{"compound": "3R-copper indium oxide", "system": "cobalt-for-copper substitution, 1 in 7", "method": "LDA", "net μ_spin per cell [μ_B]": 2.074, "highest spin magnetic moment among all atomic sites [μ_B]": 1.950}
{"compound": "orthorhombic HFeO2", "space_group": "Pmn21", "system": "zinc-for-iron substitution, 1 in 8", "method": "HSE06", "net μ_spin per cell [μ_B]": 8, "highest spin magnetic moment among all atomic sites [μ_B]": 1.884}
{"compound": "hexagonal Mo2WC3", "space_group": "P-6m2", "method": "LDA", "D(E) averaged from about 0.4 eV below to about 0.4 eV above EF [states/eV per atom]": 0.205}
{"compound": "orthorhombic TiZrN", "space_group": "Cmmm", "method": "SevenNet-l3i5 (machine-learned potential)", "heat of formation [eV per atom]": -1.3}
{"compound": "Cd5SeTe4", "space_group": "R3m", "system": "Bi substituting for Te (site 1 of 4), 1 in 16", "method": "LDA", "remark": "doubtful: it includes the strain energy of another functional's geometry", "substitution energy E_sub [eV]": 1.7}
{"compound": "cubic MnNi6Se8", "space_group": "Fm-3m", "method": "PBEsol", "D(E) averaged from about 0.4 eV below to about 0.4 eV above EF [states/eV per atom]": 0.841, "spin polarization near the Fermi level [%]": 3.68, "highest spin magnetic moment among all atomic sites [μ_B]": 3.069}
{"compound": "orthorhombic Cd2Mg2SeTe3", "space_group": "Pmmm", "system": "neutral selenium-on-tellurium antisite (next to 2 Cd and 4 Mg), 32-atom cell", "method": "AM05", "D(E) averaged from about 0.4 eV below to about 0.4 eV above EF [states/eV per atom]": 0.140}
{"compound": "tetragonal Ni4AlLiSe8", "space_group": "I-4m2", "system": "neutral selenium-on-nickel antisite, 28-atom cell", "method": "PBEsol", "D(E) averaged from about 0.4 eV below to about 0.4 eV above EF [states/eV per atom]": 0.601}
{"compound": "2H-WS2", "space_group": "P63/mmc", "system": "under +2% of biaxial strain in the (0001) plane", "method": "PBE+D3(BJ)", "length of lattice vector a [angstrom]": 3.217, "c [angstrom]": 12.06, "measured": "unstrained WS2 (2H, P63/mmc): a = 3.153, c = 12.323 Å (X-ray diffraction)"}
{"compound": "trigonal Si6GeC5", "space_group": "P31m", "system": "neutral silicon vacancy (site 1 of 3), 36-atom cell, from the pure elements", "method": "PBEsol", "remark": "doubtful: it includes the strain energy of another functional's geometry", "formation energy E_f [eV]": 3.2}
{"compound": "NaNO2", "space_group": "Imm2", "system": "(100) surface, 3.5 Å film", "method": "PBEsol", "nearest-neighbor distance averaged over all atoms [angstrom]": 1.518, "geometric slab thickness excluding atomic radii [angstrom]": 1.950, "minimum interatomic distance [angstrom]": 1.258}
{"compound": "body-centered tetragonal indium(001)", "system": "9.1 Å film", "method": "WC+SOC", "calculated bandgap energy [eV]": 0.0, "measured": "bulk In (I4/mmm): band gap 0 eV (a metal, no gap)"}
{"compound": "rhombohedral SnSi4C5", "space_group": "R3m", "method": "PET-OMat-S+D3(BJ) (machine-learned potential)", "V/N [A^3/atom]": 11}
{"compound": "Y3SiN4Br", "space_group": "P-43m", "method": "PBE", "length of lattice vector a [angstrom]": 5.246}
{"compound": "gallium(II) sulfide (GaS)", "system": "antimony-for-sulfur substitution in a sheet, 1 in 18", "method": "LDA", "remark": "doubtful: it includes the strain energy of another functional's geometry", "substitution energy E_sub [eV]": 3.0}
{"compound": "rhombohedral Co2NbScSb2(11-20)", "space_group": "R3m", "system": "4.2 Å film", "method": "PBE", "calculated Eg^dir [eV]": 0.246}
{"compound": "tetragonal Ru2LaAs2(100)", "space_group": "I4/mmm", "system": "8.4 Å film", "method": "r2SCAN", "E_surf [J m⁻²]": 1.4}
{"compound": "α-silicon nitride", "system": "sulfur-for-nitrogen substitution (site 4 of 4), 1 in 16", "method": "HSE06", "remark": "doubtful", "net μ_spin per cell [μ_B]": 0.500, "highest spin magnetic moment among all atomic sites [μ_B]": 0.039}
{"compound": "orthorhombic WHfO5", "space_group": "Pmma", "method": "r2SCAN", "calculated maximum bandgap in the neighbourhood of the Fermi energy [eV]": 0.455, "calculated HOMO-LUMO gap [eV]": 0.455}
{"compound": "WAlN2", "space_group": "P3m1", "method": "SevenNet-0 (machine-learned potential)", "B0 [GPa]": 181}
{"compound": "orthorhombic Ge3SiO8", "space_group": "Cmmm", "system": "arsenic-for-oxygen substitution (site 3 of 3), 1 in 16", "method": "vdW-DF-cx", "net μ_spin per cell [μ_B]": 1, "highest spin magnetic moment among all atomic sites [μ_B]": 0.539}
{"compound": "trigonal Mo2SSe3", "space_group": "P3m1", "system": "phosphorus-for-sulfur substitution, 1 in 4", "method": "PET-OMAD-S (machine-learned potential)", "remark": "doubtful: it includes the strain energy of another functional's geometry", "substitution energy E_sub [eV]": 1.4}
{"compound": "monoclinic Cd3S2Se", "space_group": "C2/m", "method": "r2SCAN", "heat of formation [eV per atom]": -0.7}
{"compound": "tetragonal strontium disulfide (SrS2)", "space_group": "I4/mcm", "system": "neutral sulfur vacancy, 24-atom cell, S-rich", "method": "LDA", "remark": "doubtful: it includes the strain energy of another functional's geometry", "formation energy E_f [eV]": 1.7}
{"compound": "orthorhombic Al12P10SbAs", "space_group": "Amm2", "method": "rev-vdW-DF2", "calculated bandgap energy [eV]": 1.0}
{"compound": "monoclinic AlInSc4N6", "space_group": "Cm", "method": "PBEsol", "length of lattice vector a [angstrom]": 10.36, "b-axis length [angstrom]": 3.153, "c [angstrom]": 8.902}
{"compound": "Bi2Sb4Se2Te7", "space_group": "Cm", "system": "sheet, 1 layer", "method": "SevenNet-0+D3(BJ) (machine-learned potential)", "cleavage energy Ecl [J m⁻²]": 0.4}
{"compound": "Sn3SSe5", "system": "Bi substituting for Se (site 3 of 5) in a sheet, 1 in 15", "method": "HSE06", "calculated HOMO-LUMO gap [eV]": 0.047, "highest spin magnetic moment among all atomic sites [μ_B]": 0.235}
{"compound": "monoclinic ZrHf2S4TeSe", "space_group": "Cm", "method": "LDA", "heat of formation [eV per atom]": -1.5}
{"compound": "BN", "space_group": "F-43m", "system": "Zn substituting for B, 6.25% Zn", "method": "PBE", "length of lattice vector a [angstrom]": 3.686, "mean dopant–neighbour distance over the 4 closest atoms [angstrom]": 1.849, "ΔV/V (per-atom volumes) [%]": 5.188}
{"compound": "rhombohedral BiSbSTe2", "space_group": "R3m", "system": "ultrathin sheet, 1 layer", "method": "LDA+SOC", "mh* (harmonic average over directions) [mₑ]": 0.238}
{"compound": "Nb3Au", "space_group": "Pm-3n", "method": "rev-vdW-DF2", "D(E) averaged from about 0.4 eV below to about 0.4 eV above EF [states/eV per atom]": 1.175}